Simulation summary

wurtzite BN by PBEsol => electron band mass 0.40 m_0
CLYC (Cs2LiYCl6), -0.8% uniaxial strain along [001] by LDA => strain energy 0.240 meV/atom, uniaxial stress (+ tensile, − compressive) -0.338 GPa
Sc3In2AlN6 (Cm) by PBE (remark: doubtful: it includes the strain energy of another functional's geometry) => formation energy per atom -1.14 eV/atom
Au2AgInSn4 (Pmn21), at 0.5 GPa by SCAN => DOS within ~0.4 eV of E_F 0.406 states/eV per atom
antiperovskite Co3SnC (Pm-3m), +1.2% biaxial strain in the (001) plane by PBE => atomic volume 11.5 Å3/atom
β-Si3N4 (P63/m), +1.2% uniaxial strain along [1-100] by PBEsol => orientationally averaged effective hole mass (harmonic average) 1.026 m_0, strain energy 1.439 meV/atom, uniaxial stress (+ tensile, − compressive) 3.805 GPa
L12 Fe3Ni by PBE (remark: doubtful: it includes the strain energy of another functional's geometry) => formation energy per atom 0.09 eV/atom
Ga2AlPAs2 (I-4m2), +2% biaxial strain in the (001) plane by PBE (remark: doubtful) => average ε_∞ 12.07, orientationally averaged refractive index in the long-wavelength limit 3.474
TiSn3S8 (R-3m), +3% uniaxial strain along [11-20] by PBE => calculated minimum direct energy gap 0.436 eV
IrCo3Si4 (R3) by GFN1-xTB (tight binding) => lowest zone-center optical phonon frequency (negative if imaginary) 124.1 cm-1
Sc2GaN3 (P-3m1), -1.6% uniaxial strain along [11-20] by PBEsol => atomic volume 10.5 Å3/atom
ZnGeN2 (P-6m2) by LDA (remark: doubtful: it relaxed to a cell whose proportions differ from the given one's by over 8%) => lowest zone-center optical phonon frequency (negative if imaginary) -306.6 cm-1
HfPtSe4 (P2/m), +0.8% biaxial strain in the (100) plane by optB88-vdW (remark: doubtful: the gap is so narrow that the bands may be crossed or inverted) => calculated band gap 0.03 eV
NiCu2Al3 (P-3m1) by PBE => elastic stiffness constant C33 266.9 GPa, elastic stiffness constant C44 47.56 GPa, directionally averaged bare plasma frequency 6.560 eV, intraband plasma frequency ω_p (E ∥ ab) 6.675 eV, bare c-axis plasma frequency ω_p,c 6.322 eV, bulk resistivity × MFP, directional mean 12.27 10⁻¹⁶ Ω m²
Pb2SSe (Pmm2) by PBE => density 7.566 g/cc, average nearest-neighbour interatomic distance 2.970 Å, a 4.317 Å, b lattice parameter 6.133 Å, unit cell dimension c 4.355 Å, shortest Pb nearest-neighbor distance 2.909 Å
InGaAlN3 (P3m1) by PET-MAD-S 1.6+D3(BJ) (machine-learned potential) => formation energy per atom -0.76 eV/atom
TaMoPt4Si6 (Pm), -1.6% uniaxial strain along [001] by PBE => a 5.543 Å, b lattice parameter 3.580 Å, unit cell dimension c 9.143 Å, density 11.22 g/cc, average nearest-neighbour interatomic distance 2.458 Å, shortest Ta–neighbor distance in the first coordination shell 2.581 Å
cubic Mn3Ga (Fm-3m), +4.5% uniaxial strain along [110], other dimensions held by PBEsol => net magnetization 0.01 Bohr magnetons per atom; vs experiment: Mn3Ga (cubic D0_3, Fm-3m): saturation moment per atom 0.133 μB (film, 300 K, on V-buffered MgO, possible atomic disorder)
TiAl3O6 (R3) by MACE-MPA-0 (machine-learned potential) (remark: without LO-TO splitting) => top zone-centre optical mode 688 cm-1
WS2 (Pa-3), at 0.5 GPa by r²SCAN => DOS within ~0.4 eV of E_F 1.004 states/eV per atom
B3PAsSb (Imm2) by LDA => electron band mass 0.33 m_0
WMoS4 (R3m), +1% uniaxial strain along [11-20] by GFN1-xTB (tight binding) (remark: doubtful: it relaxed to a cell whose proportions differ from the given one's by over 8%) => electron band mass 0.84 m_0
Ni3IrGe2Si2 (I4mm), -3% uniaxial strain along [110] by CHGNet 0.3.0 (machine-learned potential) => atomic volume 13.1 Å3/atom
VW2MoSi8 (P2/m), -1% biaxial strain in the (010) plane by PET-MAD-S 1.6 (machine-learned potential) => strain energy 4.420 meV/atom, average in-plane normal stress (+ tensile, − compressive) -5.518 GPa
Föppl-structure LiO, +1.6% uniaxial strain along [11-20] by PBE => unit cell dimension c 7.675 Å, density 2.274 g/cc, average nearest-neighbour interatomic distance 1.803 Å, shortest O–neighbor distance in the first coordination shell 1.549 Å, longest center-to-vertex distance in the O coordination polyhedron 1.549 Å, average transverse strain -0.303 %; vs experiment: unstrained LiO (P63/mmc): a = 3.142, c = 7.65 Å (experimental geometry quoted from Föppl), density 2.3 g/cm³
Pb2TiSnO6 (P4mm) by LDA => a 5.578 Å, unit cell dimension c 4.111 Å, density 8.788 g/cc, average nearest-neighbour interatomic distance 2.036 Å, shortest Ti–neighbor distance in the first coordination shell 1.765 Å, longest center-to-vertex distance in the Ti coordination polyhedron 1.946 Å
LaTaO4 (Cmc21) by PBE => atomic volume 13.9 Å3/atom; vs experiment: volume 13.63 Å³/atom (diffraction)
LiLaCrO4 (P4/nmm) by r²SCAN => largest on-site spin moment 1.990 μB
Cd2SeSO8 (Amm2), on the lattice of Cu2SeSO8 by HSE06 => calculated band gap 4.66 eV
wurtzite CdTe (P63mc), +1% biaxial strain in the (0001) plane, other dimensions held by PBEsol (remark: without LO-TO splitting) => top zone-centre optical mode 141 cm-1; vs experiment: unstrained CdTe (F-43m): highest zone-centre phonon 141 cm⁻¹ (Raman scattering)
HgZnSe2 (P63mc) by PET-OMat-S (machine-learned potential) => formation energy per atom -0.42 eV/atom
K6ZnTe4 (P63mc) by HSE06@PBE => calculated minimum direct energy gap 2.290 eV